DFT results

PBEsol gives ordered AlP0.6As0.4 (space group R3m, rhombohedral) (remark: without LO-TO splitting) a highest phonon wavenumber at q = 0 (without LO–TO splitting) of 453 cm-1.
SevenNet-0 (machine-learned potential) gives ordered CuGaS0.5Se1.5 (space group C2, monoclinic) (remark: without LO-TO splitting) a highest phonon wavenumber at q = 0 (without LO–TO splitting) of 283 cm-1.
HSE06 predicts that L12-ordered Fe3Pt (+1.5% isotropic strain within the (111) plane) (remark: doubtful: the cells may be in different spin or electronic states, so their differences needn't come from the stated change; without LO-TO splitting) has a highest phonon wavenumber at q = 0 (without LO–TO splitting) of 295 cm-1.
HSE06 predicts that Mg4Zn2S4TeSe (space group Cm, monoclinic) (+4.5% [001]/[010] shear strain) (remark: without LO-TO splitting) has a highest phonon wavenumber at q = 0 (without LO–TO splitting) of 350 cm-1.
r2SCAN gives Na2ZnSiTe4 (space group I-4) (remark: without LO-TO splitting) a highest phonon wavenumber at q = 0 (without LO–TO splitting) of 353 cm-1.
HSE06 gives the barium lanthanum oxide BaLa2O4 (space group Cmcm, orthorhombic) (remark: without LO-TO splitting) a highest phonon wavenumber at q = 0 (without LO–TO splitting) of 520 cm-1.
HSE12 predicts that the Mg-Cu-In compound Mg3Cu2In (space group P4/mmm, tetragonal) (remark: doubtful: this method may have relaxed the cell to another structure than the given one; without LO-TO splitting) has a highest phonon wavenumber at q = 0 (without LO–TO splitting) of 256 cm-1.
PET-MAD-S 1.6 (machine-learned potential) gives the calcium yttrium carbide CaYC4 (space group Cmmm, orthorhombic) (under uniaxial strain of +3% in the [001] direction, other dimensions fixed) (remark: without LO-TO splitting) a highest phonon wavenumber at q = 0 (without LO–TO splitting) of 1840 cm-1.
PBEsol predicts that K5H4Br (space group Immm, orthorhombic) (with the lattice vectors of K5H4Cl) (remark: without LO-TO splitting) has a highest phonon wavenumber at q = 0 (without LO–TO splitting) of 725 cm-1.
HISS predicts that the Ba-La compound Ba3La (space group Cmmm, orthorhombic) (remark: without LO-TO splitting) has a highest phonon wavenumber at q = 0 (without LO–TO splitting) of 77 cm-1.
r2SCAN gives the Ru-Ga compound RuGa2 (space group Fddd, orthorhombic) (at p = 4.5 GPa) (remark: without LO-TO splitting) a highest phonon wavenumber at q = 0 (without LO–TO splitting) of 304 cm-1.
r2SCAN gives the calcium lead tin telluride CaPb2SnTe4 (space group P4/mmm, tetragonal) (biaxially strained by +2.4% in the (001) plane, cell otherwise fixed) (remark: without LO-TO splitting) a highest phonon wavenumber at q = 0 (without LO–TO splitting) of 150 cm-1.
PBEsol predicts that VSi (space group Pnma) (remark: without LO-TO splitting) has a highest phonon wavenumber at q = 0 (without LO–TO splitting) of 486 cm-1.
PBEsol gives AlGeSb (space group P-3m1, trigonal) (remark: without LO-TO splitting) a highest phonon wavenumber at q = 0 (without LO–TO splitting) of 372 cm-1.
HSE06 gives B2 CoGa (space group Pm-3m) (+3% biaxial strain in the (111) plane, other dimensions held) (remark: without LO-TO splitting) a highest phonon wavenumber at q = 0 (without LO–TO splitting) of 234 cm-1.
optPBE-vdW gives ordered In0.5Al0.5Sb (space group R3m, rhombohedral) (remark: without LO-TO splitting) a highest phonon wavenumber at q = 0 (without LO–TO splitting) of 302 cm-1.
r2SCAN gives hafnium germanate (space group I41/amd, tetragonal) (remark: without LO-TO splitting) a highest phonon wavenumber at q = 0 (without LO–TO splitting) of 924 cm-1.
SevenNet-l3i5 (machine-learned potential) gives LaAlIn2O6 (space group R-3) (remark: without LO-TO splitting) a highest phonon wavenumber at q = 0 (without LO–TO splitting) of 577 cm-1.
PBEsol gives GaAl6BN8 (space group F-43m) (at 4.5 GPa) (remark: without LO-TO splitting) a highest phonon wavenumber at q = 0 (without LO–TO splitting) of 789 cm-1.
PBEsol gives PtAg3 (space group Pm-3m) (+1% uniaxial strain along [001]) (remark: without LO-TO splitting) a highest phonon wavenumber at q = 0 (without LO–TO splitting) of 188 cm-1.
HSE06 predicts that Mg2Zn2S3Te (space group R3m) (+1.5% biaxial strain in the (0001) plane) (remark: without LO-TO splitting) has a highest phonon wavenumber at q = 0 (without LO–TO splitting) of 389 cm-1.
HSE06 predicts that Na3HF2 (space group P-3m1, trigonal) (remark: without LO-TO splitting) has a highest phonon wavenumber at q = 0 (without LO–TO splitting) of 897 cm-1.
HSEsol gives the sodium gold sulfide NaAuS3 (space group C2/c, monoclinic) (remark: without LO-TO splitting) a highest phonon wavenumber at q = 0 (without LO–TO splitting) of 468 cm-1.
HSE06 gives the silver lead fluoride AgPbF6 (space group P-1, triclinic) (with the lattice vectors of AgSnF6) (remark: without LO-TO splitting) a highest phonon wavenumber at q = 0 (without LO–TO splitting) of 546 cm-1.
r2SCAN gives half-Heusler TaIrGe (remark: without LO-TO splitting) a highest phonon wavenumber at q = 0 (without LO–TO splitting) of 208 cm-1.
PBEsol gives the Rh-Pt-Cu compound RhPtCu4 (space group P4/mmm, tetragonal) (remark: without LO-TO splitting) a highest phonon wavenumber at q = 0 (without LO–TO splitting) of 258 cm-1.
PBEsol gives the magnesium cadmium zinc selenide Mg2Cd3ZnSe6 (space group C222, orthorhombic) (remark: without LO-TO splitting) a highest phonon wavenumber at q = 0 (without LO–TO splitting) of 293 cm-1.
revPBE0+SOC predicts that the beryllium copper gallium sulfide BeCuGaS3 (space group Cm, monoclinic) (remark: without LO-TO splitting) has a highest phonon wavenumber at q = 0 (without LO–TO splitting) of 578 cm-1.
HISS gives the titanium molybdenum tantalum silicide TiMo2TaSi4 (space group Pmm2, orthorhombic) (remark: without LO-TO splitting) a highest phonon wavenumber at q = 0 (without LO–TO splitting) of 436 cm-1.
r2SCAN+D3(BJ) gives Bi2ScAlO6 (space group R3) (+0.75% biaxial strain in the (0001) plane) (remark: without LO-TO splitting) a highest phonon wavenumber at q = 0 (without LO–TO splitting) of 712 cm-1.
PBEsol predicts that beryllium oxide (space group P42/mnm, tetragonal) (biaxially strained by +4.5% in the (110) plane, cell otherwise fixed) (remark: without LO-TO splitting) has a highest phonon wavenumber at q = 0 (without LO–TO splitting) of 893 cm-1. Experimentally, unstrained BeO (bromellite, P63mc) has a highest zone-centre phonon of 1097 cm⁻¹ (Raman).
HSE06 gives delafossite copper indium oxide (space group R-3m, rhombohedral) (+3.6% [0001]/[1-100] shear strain) (remark: without LO-TO splitting) a highest phonon wavenumber at q = 0 (without LO–TO splitting) of 674 cm-1. As measured, unstrained CuInO2 (3-layer polytype, R-3m) has a highest zone-centre phonon of 678 cm⁻¹ (powder, Raman).